orthorhombic AlCo2Pt(110) (space group #47), 6.4 Å thick film; PBEsol; average nearest-neighbor distance: 2.481 Å; distance between the top and bottom atomic planes of the slab: 4.676 Å; separation of the closest pair of atoms: 2.404 Å
alpha-GeSe (space group Pnma), sheet, 2 layers; LDA; ionisation energy: 4.43 eV; vs measured: GeSe (orthorhombic (GeS-type, Pnma)): ionisation energy 5.47 eV (photoemission)
trigonal PtSe4Ti (space group #164), neutral V_Se defect (next to 3 Pt), periodic cell with 24 atoms; r²SCAN+rVV10; density of electronic states g(E) within roughly 0.4 eV on either side of the Fermi level: 0.325 states/eV per atom
rhombohedral GeSn3Te4 (space group #160); PET-OMat-S (machine-learned potential); atomic volume: 32.5 Å³ per atom